At the PBEsol level, NaV<sub>2</sub>S<sub>4</sub> (space group P2/m) (on the lattice of NaCr2S4) shows a magnetization M of 0.4 Bohr magnetons per atom.
At the PBEsol level, ordered Ti<sub>5</sub>Ge<sub>2.5</sub>Si<sub>0.5</sub> (space group Amm2) (+2% biaxial strain in the (100) plane) shows a theoretical bandgap of 0.0 eV.
According to PBEsol, GaAl<sub>6</sub>Sb<sub>7</sub> (space group I-4m2) (+1% biaxial strain in the (001) plane) has a CBM effective mass of 0.14 mₑ.
According to LDA, zinc-blende SiGe (space group F-43m) (+2% uniaxial strain along [111]) (remark: without LO-TO splitting) has a highest phonon wavenumber at q = 0 (without LO–TO splitting) of 414 cm^-1. In experiments on Si0.5Ge0.5 (diamond-type random alloy, Fd-3m), the highest zone-centre phonon is 490 cm⁻¹ (film, 300 K, Raman scattering).